Computed values

r2SCAN predicts that ScTaBi (I4/mmm) has a N(E) within ~0.2 eV of E_F of 0.632 states/eV per atom. In the lab, Cu2ZnSiS4 (wurtz-stannite, Pmn21) shows a smallest direct gap of 3.39 eV (single crystal, E perpendicular to c, extrapolated to 0 K, piezoreflectance). PBEsol predicts that kesterite Cu2ZnSiS4 (I-4, no. 82) has a theoretical E_g (direct) of 1.625 eV. Measurements on FeRh (Pm-3m) find a saturation moment per atom of 1.85 μB (CsCl-type, polycrystal, 52.0 at.% Rh; high-temperature ferromagnetic phase, extrapolated to 0 K, magnetization). vdW-DF-cx gives B2 FeRh (Pm-3m, no. 221) a net magnetic moment μ of 2.10 μB per atom. r2SCAN predicts that GeSi4 (I-4m2) has a cell parameter a of 3.876 Å, a cell parameter along the c axis of 27.38 Å, a volumetric mass density of 2.986 g/cm^3 and a mean nearest-neighbour distance of 2.366 Å. r2SCAN predicts that Ga2Al2NP3 (P3m1, no. 156) has a bulk modulus of 102 GPa. r2SCAN gives Y2Ag2In3 (C2/m, no. 12) a mean first-shell distance at the In site of 2.882 Å. r2SCAN gives ZnHg4Se2Te3 (I-4m2, no. 119) a cell parameter a of 4.477 Å, a cell parameter along the c axis of 31.67 Å, a volumetric mass density of 7.368 g/cm^3, a mean nearest-neighbour distance of 2.705 Å, a shortest Se nearest-neighbour distance of 2.704 Å and a longest center-to-vertex distance in the Se coordination polyhedron of 2.705 Å. HSE06 gives RbCrSe2O8 (P-3) (spins parallel) a net magnetic moment μ of 0.25 μB per atom. HSE06 predicts that UPdSb2 (P4/nmm, no. 129) (remark: not the ground state) has a net magnetic moment μ of 0.53 μB per atom. In the lab, C14H8Se2 (P21/c) shows a = 12.037, b = 6.025, c = 8.42 Å (on the paper's own axes). r²SCAN+D3(BJ) gives C14H8Se2 (P21/c) (-1% biaxial strain in the (100) plane) a cell parameter a of 11.82 Å, a cell parameter along the b axis of 5.935 Å, a cell parameter along the c axis of 8.086 Å, a volumetric mass density of 2.051 g/cm^3, a mean nearest-neighbour distance of 1.226 Å and a shortest Se nearest-neighbour distance of 1.879 Å. HSE06 predicts that VNi7 (P-6m2, no. 187) (remark: doubtful: a missing or small moment may come from starting with too little spin, or none) has a C44 of 53.84 GPa. MACE-MPA-0 (machine-learned potential) predicts that Co2Pd2Ni3 (Cm) has a min. optical phonon freq. at Γ (imag. as negative) of 112.2 cm⁻¹. MACE-MPA-0 (machine-learned potential) gives Zr3Ni4Zn2 (C2/m, no. 12) (remark: without LO-TO splitting) a highest Γ-point phonon frequency of 196 cm⁻¹. MACE-MPA-0+D3(BJ) (machine-learned potential) gives Bi2TeO6 (Cmce, no. 64) (-1% biaxial strain in the (100) plane) an average volume per atom of 13.6 Å^3/atom. HSE06 predicts that K2AlGaSe4 (C2) (C2 order with 100% unlike pairs) has a cell parameter a of 8.462 Å, a cell parameter along the b axis of 11.03 Å, a cell parameter along the c axis of 6.208 Å, a volumetric mass density of 3.274 g/cm^3 and a mean nearest-neighbour distance of 2.639 Å. PBEsol+DMFT gives NbRhAu (I4mm, no. 107) a long-time d-shell moment in the paramagnet (maximum over sites) of 0.095 μB, a maximum instantaneous local moment of a d shell of 1.720 μB and a quasiparticle mass enhancement of 1.125. LDA (VWN) predicts that HoSCl (Pmmn, no. 59) has a largest local spin magnetic moment μ_spin of 3.753 μB. PBEsol+SOC predicts that TiCo4Al3 (I4/mmm, no. 139) (at 9 GPa) has a N(E) within ~0.2 eV of E_F of 0.704 states/eV per atom, a largest local spin magnetic moment μ_spin of 0.166 μB and a maximum absolute local orbital moment of 0.003 μB. HSE06 predicts that ZnSnCl6 (R-3, no. 148) has an average volume per atom of 23.6 Å^3/atom. PBEsol predicts that Cd2Be4Se3Te3 (P3m1) has a θ_D from elastic constants of 267.0 K. GW (G0W0 from r²SCAN) gives MgCdZn4Te6 (P3m1) a theoretical E_g (direct) of 2.114 eV. PBEsol gives MgSc2Ir (P4/mmm) a min. optical phonon freq. at Γ (imag. as negative) of 120.5 cm⁻¹. r2SCAN predicts that La2Li3AlSn4 (P-4m2, no. 115) (on the lattice of La2Ag3AlSn4) has a N(E) within ~0.2 eV of E_F of 0.105 states/eV per atom. MS-B86bl predicts that Sr2ZnGa (R3m, no. 160) has a N(E) within ~0.2 eV of E_F of 0.903 states/eV per atom and an average v_F of 3.428 10⁵ m/s.